Computed values

YB3O6 [R3] | DFT (r2SCAN) | heat of formation -2.90 eV per atom
Cl7SSb [P-1] | r²SCAN+D4 | cell volume per atom 28.3 A^3/atom
Ti3V3Si2B [P-62m] | DFT (r2SCAN) | highest magnetic moment on any atom 0.76 Bohr magnetons | μ_0M_s 0.00 T | abs(P(EF)) 0.0 % | energy by which FM order is favored over the best competing order -1 meV per magnetic atom
NOU [P4/nmm] | DFT (r2SCAN) | magnetization M 0.33 μB per atom
H4NP [P2_1/c] | DFT (r2SCAN) | cell volume per atom 11.0 A^3/atom
AgO8P2Sr2 [C2/m], double counting: following, kelvin: 600 | PBEsol+DMFT at 600 K | smaller of the magnetic-ion shares of the valence and conduction band edge states in DMFT, taken as 0 when no gap exists or a wide band sets it 40 %
CrF3MoO3 [R3] | r²SCAN+U | cell volume per atom 12.8 A^3/atom
CrF6V [R-3] | DFT (r2SCAN) | magnetization M 0.62 μB per atom
B4BeY [Pbam] | DFT (r2SCAN) | cell volume per atom 9.4 A^3/atom
rhombohedral silver bismuth diselenide [R-3m] | r²SCAN+rVV10 | cell volume per atom 24.4 A^3/atom; vs experimental value: volume = 24.77 Å³/atom (diffraction)
HoIr2Si2 [I4/mmm] | DFT (PBE) | heat of formation -1.07 eV per atom
sulvanite-type Cu3NbTe4 | hybrid DFT (HSE06) | calculated min. direct gap 2.03 eV